Calculated properties

| Crystal | Symmetry | Case | experiment | Method | Result |
|---|---|---|---|---|---|
| HgPtCl$_6$ | C2/m | 2D sheet, 1-layer | - | HISS | computed smallest valence-to-conduction band gap at the same k-point 3.133 eV |
| h-boron nitride | - | - | BN (hexagonal (layered), P63/mmc): smallest direct gap 6.42 eV (film, 300 K, photocurrent excitation spectroscopy) | HSE06 hybrid DFT | computed smallest valence-to-conduction band gap at the same k-point 5.966 eV |
| MgAuP(11$\bar{2}$0) | P3m1 | film thickness 10.3 Å | - | r2SCAN meta-GGA | computed smallest valence-to-conduction band gap at the same k-point 0.299 eV |
| In$_5$AlAs$_6$(10$\bar{1}$0) | P31m | film thickness 19.1 Å | - | N12-SX | computed smallest valence-to-conduction band gap at the same k-point 1.332 eV |
| KSrSb | P63/mmc | - | - | HISS | computed smallest valence-to-conduction band gap at the same k-point 1.351 eV; harmonic mean of the directional hole effective masses 0.196 mₑ |
| double perovskite MgLa$_2$ZrO$_6$(010) | - | film thickness 8.6 Å | - | WC | computed smallest valence-to-conduction band gap at the same k-point 3.704 eV |
| KGeNO(100) | Pca2$_1$ | film thickness 5.7 Å | - | DFT-LDA | computed smallest valence-to-conduction band gap at the same k-point 2.062 eV |
| Pb$_5$Se$_4$Te(010) | Immm | film thickness 9.3 Å | - | HSE06 hybrid DFT | computed smallest valence-to-conduction band gap at the same k-point 1.237 eV |
| In$_2$HfSiO$_7$ | Cm | - | - | DFT-LDA | computed smallest valence-to-conduction band gap at the same k-point 2.703 eV |
| Sr$_2$AuSb(110) | Fm$\bar{3}$m | film thickness 5.5 Å | - | HISS+SOC | computed smallest valence-to-conduction band gap at the same k-point 1.085 eV |
| K$_2$Li$_2$SnTe$_4$(110) | Fmm2 | film thickness 8.6 Å | - | HSE06 hybrid DFT | computed smallest valence-to-conduction band gap at the same k-point 2.240 eV |
| Pt3TeS4Se | R3 | - | - | r2SCAN+D3(BJ) | computed smallest valence-to-conduction band gap at the same k-point 0.766 eV |
| Cd3Hg2Se5 | R3m | (11-20) surface, 8.6 Å film | - | DFT (PBEsol) | computed smallest valence-to-conduction band gap at the same k-point 0.967 eV |
| TlI3 | Pnma | (010) surface, 12.4 Å film | - | HSE06 hybrid DFT | computed smallest valence-to-conduction band gap at the same k-point 2.596 eV |
| GeSSe | Pmm2 | 2D sheet, 1-layer | - | HISS | computed smallest valence-to-conduction band gap at the same k-point 2.065 eV |
| SnTeS$_4$ | Pmn2$_1$ | 2D sheet, 3L | - | HISS | computed smallest valence-to-conduction band gap at the same k-point 1.735 eV; harmonic mean of the directional hole effective masses 0.514 mₑ |